Calculated properties

According to PET-OMAD-S (machine-learned potential), Nb₂V₃Al (space group R3̄m) (-1.2% isotropic strain within the (112̄0) plane) has a lowest zone-center optical phonon frequency (negative if imaginary) of 126.5 cm-1.

Measurements on GeI2 (P-6m2) find a volume of 32.94 Å³/atom (diffraction). At the LDA level, GeI₂ (space group R3̄m) shows a cell volume per atom of 33.4 Å³ per atom.

At the PBEsol level, V₃Pb (space group Cmcm) (constrained to the Ti₃Pb lattice) (remark: without LO-TO splitting) shows a highest-frequency Γ mode without LO–TO splitting of 267 cm-1.

According to HSE06, Cu2GaAlS2Se2 (space group C2) has a formation energy of -0.78 eV atom⁻¹.

According to rVV10, WMoS2Se2 (space group P-6m2) has a hole effective mass mh* harmonically averaged over directions of 0.801 m₀, an arithmetic mean of the Voigt and Reuss shear moduli of 34.93 GPa, a Hill-averaged Young's modulus of 86.37 GPa, an elastic constant C11 of 192.8 GPa and an elastic constant C12 of 46.45 GPa.

At the r2SCAN level, Cu₃InC (space group Pm3̄m) shows a DOS near EF (about ±0.2 eV) of 0.318 states/eV per atom.

According to PBEsol+D3(BJ), GeBiF₅ (space group C2/c) has a calculated Eg^dir of 2.821 eV.

At the r2SCAN+D3(BJ)-ATM level, CsK2BiF6 (space group R3) shows a one-third of the trace of the high-frequency dielectric tensor of 2.203, a static refractive index n(0) averaged over directions of 1.484 and a refractive index difference ne − no of -0.015.